Simulation summary

| Crystal | Space group | System | Method | Remark | Highest-frequency Γ mode without LO–TO splitting [1/cm] | measured |
|---|---|---|---|---|---|---|
| HfZr2Ni | P4/mmm | - | PBEsol | without LO-TO splitting | 185 | - |
| MoCo | P4/mmm, tetragonal | - | HSE12s | without LO-TO splitting | 266 | - |
| In2GaAsSb2 | P3m1 | - | rev-vdW-DF2 | without LO-TO splitting | 203 | - |
| CsRb2MgI5 | Immm, orthorhombic | - | PET-OMat-S (machine-learned potential) | without LO-TO splitting | 176 | - |
| YZnGa | P63mc, hexagonal | at p = 4 GPa | HISS | without LO-TO splitting | 234 | - |
| bismite (bismuth trioxide) | - | +1.6% biaxial strain in (001), no Poisson relaxation | PBEsol | without LO-TO splitting | 516 | - |
| MgHgTeSe | Cm, monoclinic | - | r2SCAN | without LO-TO splitting | 279 | - |
| Cu3Al | I4/mmm, tetragonal | with the lattice vectors of Co3Al | r2SCAN | without LO-TO splitting | 339 | - |
| AlGaO2Cl2 | Pmm2 | - | HSE06+D3 | without LO-TO splitting | 778 | - |
| Ru5Ge | P2/m | +1% uniaxial strain along [010] | r2SCAN | without LO-TO splitting | 244 | - |
| Pd3SeS5 | R3 | - | r2SCAN+D3(BJ) | without LO-TO splitting | 317 | - |
| Cd4HgS5 | I-4m2, tetragonal | - | SevenNet-l3i5 (machine-learned potential) | without LO-TO splitting | 269 | - |
| Sc2InAl2N5 | R-3m, rhombohedral | at p = 8 GPa | r2SCAN | without LO-TO splitting | 761 | - |
| La2W4SiGe3C2 | I4mm, tetragonal | under uniaxial strain of -0.8% in the [110] direction | PET-MAD-S 1.6 (machine-learned potential) | without LO-TO splitting | 781 | - |
| MgZr2Rh | P4mm, tetragonal | - | PET-MAD-S 1.6 (machine-learned potential) | without LO-TO splitting | 267 | - |
| PtNi2Si4 | R-3m, rhombohedral | at p = 3 GPa | PBEsol | without LO-TO splitting | 395 | - |
| In2Ga2As3Sb | P3m1, trigonal | +1% biaxial strain in (0001), no Poisson relaxation | PBEsol | without LO-TO splitting | 241 | - |
| Zr2CrMn2Fe | C2/m | - | PBEsol | doubtful; without LO-TO splitting | 334 | - |
| Zn2Cd4SeTe5 | P3m1, trigonal | +3% biaxial strain in (0001), no Poisson relaxation | HSE06 | without LO-TO splitting | 207 | - |
| CsLiGeF6 | P312 | +1.5% biaxial strain in the (0001) plane | SevenNet-l3i5 (machine-learned potential) | without LO-TO splitting | 559 | - |
| MgIn2GeN4 | I-42m, tetragonal | biaxially strained by -0.5% in the (100) plane | r2SCAN | without LO-TO splitting | 698 | - |
| AlBN2 | P-4m2, tetragonal | biaxially strained by +1.5% in the (110) plane | PET-MAD-S 1.6 (machine-learned potential) | without LO-TO splitting | 944 | - |
| InGa3As3N | Pm, monoclinic | under uniaxial strain of +3.6% in the [001] direction | PBEsol | without LO-TO splitting | 542 | - |
| NaBTiO4 | I-4 | - | PBEsol | without LO-TO splitting | 961 | - |
| HfAgZn2 | F-43m | - | HSE12 | without LO-TO splitting | 173 | - |
| 1T-HfS2 | P-3m1 | -0.75% biaxial strain in the (0001) plane | rev-vdW-DF2 | without LO-TO splitting | 332 | unstrained HfS2 (P-3m1): highest zone-centre phonon 336 cm⁻¹ (single crystal, Raman scattering) |
| TaMoIr2 | I-4m2, tetragonal | with the lattice vectors of TaFeIr2 | MACE-MPA-0 (machine-learned potential) | without LO-TO splitting | 207 | - |
| Sn4CdS3Se2 | I4mm, tetragonal | - | PBEsol | without LO-TO splitting | 200 | - |
| In3Al2As4Sb | R3m, rhombohedral | with the lattice vectors of Ga3Al2As4Sb | PET-OMat-S (machine-learned potential) | without LO-TO splitting | 392 | - |
| NaBaLaI6 | P3, trigonal | - | PBEsol | without LO-TO splitting | 111 | - |
| YAlF6 | Fm-3m | +3% biaxial strain in the (001) plane | BLYP | without LO-TO splitting | 586 | - |
| Zr2VAl3 | R-3m, rhombohedral | under uniaxial strain of -2.4% in the [0001] direction | r2SCAN | without LO-TO splitting | 463 | - |